Computed values

When Bi (R-3m) is measured, the volume is 34.99 Å³/atom (4 K, diffraction).
Q: What does PET-MAD-S 1.6 (machine-learned potential) give for elemental bismuth (P6$_3$/mmc, hexagonal)?
A: The volume is 31.2 Å³ per atom.